Calculated properties

SrGaSiH (space group P3m1, trigonal), under biaxial strain of +1.2% in the (10-10) plane
functional: HSE06 hybrid DFT
lattice constant c: 5.044 Å
density: 4.044 g/cm³
strain normal to the (10-10) plane: -0.504 %
experiment: unstrained SrGaSiH (P3m1): a = 4.188, c = 5.003 Å (diffraction)

neptunium(IV) bromide (space group I41/amd, tetragonal), under biaxial strain of +1.5% in the (100) plane
functional: GGA-PBEsol
lattice constant c: 8.033 Å
density: 6.053 g/cm³
mean distance to the nearest neighbour: 2.777 Å
shortest distance from Np to its first shell of neighbours: 2.764 Å
longest distance from Np to its first shell of neighbours: 3.033 Å
strain normal to the (100) plane: -0.367 %

Ag2CdGeTe4 (space group I-42m, tetragonal), -1.5% strain applied along the [100] axis
functional: r2SCAN meta-GGA
lattice constant c: 12.82 Å
density: 5.885 g/cm³
mean distance to the nearest neighbour: 2.691 Å
shortest distance from Te to its first shell of neighbours: 2.625 Å
longest distance from Te to its first shell of neighbours: 2.872 Å
mean transverse strain: 0.623 %

KPdAu3C6N6 (space group P312, trigonal)
functional: r2SCAN meta-GGA
remark: doubtful
lattice constant c: 8.048 Å

FeCo5Ga4 (space group P4/mmm), +0.8% biaxial strain in the (100) plane
functional: GGA-PBEsol
lattice constant c: 14.26 Å
density: 9.127 g/cm³
mean distance to the nearest neighbour: 2.451 Å
shortest distance from Fe to its first shell of neighbours: 2.420 Å
longest distance from Fe to its first shell of neighbours: 2.420 Å
strain normal to the (100) plane: -0.996 %

Hg2Mg5S4Se3 (space group R3m, rhombohedral), under biaxial strain of +3% in the (11-20) plane
functional: HSE06 hybrid DFT
lattice constant c: 72.94 Å
density: 4.064 g/cm³
mean distance to the nearest neighbour: 2.541 Å
shortest distance from S to its first shell of neighbours: 2.487 Å
longest distance from S to its first shell of neighbours: 2.602 Å
strain normal to the (11-20) plane: -2.742 %

intermetallic SrAg4 (space group I4/mmm, tetragonal), under biaxial strain of -1.6% in the (100) plane
functional: r2SCAN meta-GGA
lattice constant c: 11.91 Å
density: 7.445 g/cm³
mean distance to the nearest neighbour: 2.841 Å
shortest distance from Sr to its first shell of neighbours: 3.390 Å
longest distance from Sr to its first shell of neighbours: 3.779 Å
strain normal to the (100) plane: 2.826 %

lithium vanadium lead oxide (LiVPb2O6) (space group R3, rhombohedral)
functional: r2SCAN meta-GGA
remark: doubtful: two programs disagree under PBEsol
lattice constant c: 14.77 Å

YbFe2Ge2 (space group I4/mmm), spins alternating (001) planes
functional: r2SCAN meta-GGA
remark: doubtful
lattice constant c: 10.97 Å
experiment: YbFe2Ge2 (I4/mmm): a = 3.936, c = 10.455 Å (powder XRD)

lithium germanide (LiGe2) (space group R-3m, rhombohedral), +1% strain applied along the [0001] axis
functional: r2SCAN meta-GGA
remark: doubtful
lattice constant c: 13.46 Å
shortest distance from Li to its first shell of neighbours: 2.746 Å
longest distance from Li to its first shell of neighbours: 2.855 Å

β-cristobalite silicon(IV) oxide (space group I-42d, tetragonal)
functional: HSE06 hybrid DFT
lattice constant c: 7.334 Å
density: 2.147 g/cm³
mean distance to the nearest neighbour: 1.609 Å
shortest distance from O to its first shell of neighbours: 1.609 Å
longest distance from O to its first shell of neighbours: 1.609 Å
experiment: a = 5.07, c = 7.17 Å (β-cristobalite); SiO2 (hexagonal): density 2650 kg/m³ (298 K)

Cd2OTe (space group I-42d, tetragonal), under biaxial strain of -0.75% in the (100) plane
functional: r2SCAN meta-GGA
lattice constant c: 11.29 Å
density: 6.398 g/cm³
mean distance to the nearest neighbour: 2.379 Å
shortest distance from Cd to its first shell of neighbours: 2.224 Å
longest distance from Cd to its first shell of neighbours: 2.228 Å
strain normal to the (100) plane: 1.191 %

hafnium gallium nitride (Hf2GaN) (space group R-3m, rhombohedral), -1% strain applied along the [11-20] axis
functional: r2SCAN meta-GGA
lattice constant c: 20.80 Å
density: 12.04 g/cm³
mean distance to the nearest neighbour: 2.386 Å
shortest distance from N to its first shell of neighbours: 2.227 Å
longest distance from N to its first shell of neighbours: 2.240 Å
mean transverse strain: 0.268 %

CrCo2PdN (space group P4/mmm), +2.4% uniaxial strain along [001]
functional: r2SCAN meta-GGA
remark: doubtful: two programs disagree under PBEsol
lattice constant c: 4.029 Å
shortest distance from Cr to its first shell of neighbours: 2.015 Å
longest distance from Cr to its first shell of neighbours: 2.015 Å

L10 AuCu, under biaxial strain of -4.5% in the (100) plane
functional: r2SCAN meta-GGA
lattice constant c: 3.397 Å
density: 15.01 g/cm³
mean distance to the nearest neighbour: 2.677 Å
shortest distance from Au to its first shell of neighbours: 2.677 Å
longest distance from Au to its first shell of neighbours: 3.109 Å
strain normal to the (100) plane: 8.761 %
experiment: unstrained AuCu (tetra-auricupride, P4/mmm): density 15.03 g/cm³; unstrained AuCu (P4/mmm): a = 2.8, c = 3.67 Å (diffraction)

palladium(II) hexafluoropalladate(IV) (space group R-3c, rhombohedral), under biaxial strain of +2.4% in the (10-10) plane
functional: r2SCAN meta-GGA
lattice constant c: 14.57 Å
density: 5.087 g/cm³
mean distance to the nearest neighbour: 2.010 Å
shortest distance from Pd to its first shell of neighbours: 2.010 Å
longest distance from Pd to its first shell of neighbours: 2.024 Å
strain normal to the (10-10) plane: -2.567 %
experiment: unstrained PdF3 (D0_12, R-3c): c = 14.24 Å